{"formula": "TaAlSi", "sg": "No. 153", "xc": "HISS", "density of states within about 0.2 eV of the Fermi energy [states/eV per atom]": 0.309}
{"formula": "Ta₁₀NiPt", "sg": "No. 12", "xc": "DFT-r2SCAN", "Pt–neighbour distance averaged over the 8 closest atoms [Å]": 2.800, "Ni–neighbour distance averaged over the 8 closest atoms [Å]": 2.782}
{"formula": "tetragonal BaMoO₄", "case": "+0.8% [100] uniaxial strain", "xc": "DFT-r2SCAN", "average volume per atom [Å3/atom]": 16.8, "experimental value": "unstrained BaMoO4 (I41/a): volume 16.67 Å³/atom (298 K, diffraction)"}
{"formula": "CuBC4N4", "sg": "P-43m", "case": "-0.8% biaxial strain in the (001) plane", "xc": "DFT-PBEsol", "lowest optical-branch frequency at the BZ center (negative for an imaginary mode) [cm^-1]": 87.50, "ε∞ (isotropic average)": 3.271, "n_avg (long-wavelength limit, mean over directions)": 1.808, "Δn (ne − no)": 0.017}
{"formula": "MgNbGa₂", "sg": "No. 123", "xc": "MACE-MPA-0 (machine-learned potential)", "bulk elastic modulus [GPa]": 99}
{"formula": "orthorhombic PtSi", "case": "+3% (100) biaxial strain", "xc": "DFT-HSE06", "computed band gap [eV]": 0.00, "experimental value": "unstrained PtSi (B31, Pnma): band gap 0 eV (a metal, no gap)"}
{"formula": "CdSnTe₂", "sg": "No. 166", "case": "in the MgSnTe₂ lattice", "xc": "DFT-r2SCAN", "average nearest-neighbor distance [Å]": 3.070, "mean Cd-site bond distance (CN = 6) [Å]": 3.045}
{"formula": "InTaO₄", "sg": "No. 65", "case": "+2% [100] uniaxial strain", "xc": "DD-RSH-CAM", "computed band gap [eV]": 4.89}
{"formula": "Sr₂MnTeO₆", "sg": "No. 87", "xc": "DFT-PBEsol", "remark": "not the ground state; without LO-TO splitting", "maximum zone-center phonon frequency (no LO-TO splitting) [cm^-1]": 571}
{"formula": "Al2Ga3Sb2As3", "sg": "Cm", "xc": "PET-OMAD-S (machine-learned potential)", "average volume per atom [Å3/atom]": 25.0}
{"formula": "Hf₂Zr₂CN₃", "sg": "No. 156", "xc": "r2SCAN+SOC", "density of states within about 0.2 eV of the Fermi energy [states/eV per atom]": 0.245}
{"formula": "Ti₃Ir₂In₃", "sg": "No. 189", "xc": "DFT (LDA)", "density of states within about 0.2 eV of the Fermi energy [states/eV per atom]": 0.477}
{"formula": "ScCu₃", "sg": "No. 225", "xc": "HISS", "average volume per atom [Å3/atom]": 14.5}
{"formula": "Li₂CS₃", "sg": "No. 11", "xc": "DFT (LDA)", "computed band gap [eV]": 1.16}
{"formula": "LaAl", "sg": "Pm-3m", "xc": "vdW-DF-C09", "average volume per atom [Å3/atom]": 27.1}
{"formula": "SrCo2Sn2", "sg": "I4/mmm", "xc": "DFT-r2SCAN", "a-axis length [Å]": 4.292, "lattice constant c [Å]": 11.37, "D_calc [g cm⁻³]": 7.026, "average nearest-neighbor distance [Å]": 2.680}